Compound, Space group, Method, Rate of change of the top mode's frequency with pressure [cm-1/GPa], −d ln ω_max/d ln V, Minimum phonon Gruneisen parameter with a low-frequency cutoff of 50 cm-1, K [GPa], experimental value
stannite Cu2MnSnS4, I-42m, DFT (r2SCAN), 6.4, 1.37, -1.4, 72, -
cubic Sc2O3, Ia-3, DFT (r2SCAN), 4.7, 1.30, -0.7, 182, bulk modulus = 188 GPa (isothermal)
orthorhombic LaGaO3, Pnma, DFT (r2SCAN), 7.7, 1.94, -6.0, 178, bulk modulus = 172 GPa (isothermal equation of state from diffraction to 2.2 GPa)
BaZnBe2(BO3)2F2, P-3, DFT (r2SCAN), 4.5, 0.32, -0.09, 90, -
HfAu, P4/nmm, DFT (r2SCAN), 1.6, 1.40, 1.4, 152, -
TiS3, Cmcm, r2SCAN+rVV10, -0.6, -0.04, -0.13, 37, -
K2Se2O7, C2/c, DFT (r2SCAN), 7.0, 0.19, -0.01, 26, -
NiPd2Te2, Ibam, DFT (r2SCAN), 2.8, 1.00, -0.3, 93, -
NbIr3, Pm-3m, DFT (r2SCAN), 1.5, 3.00, 2.7, 338, -
AgSb2F12, P-1, r2SCAN+rVV10, 3.5, 0.12, 0.04, 23, -
Bi8Te9, R-3m, r2SCAN+rVV10, 2.3, 0.50, 0.0, 30, -
Ba5P4, Cmce, r2SCAN+rVV10, 5.7, 0.60, -0.1, 39, -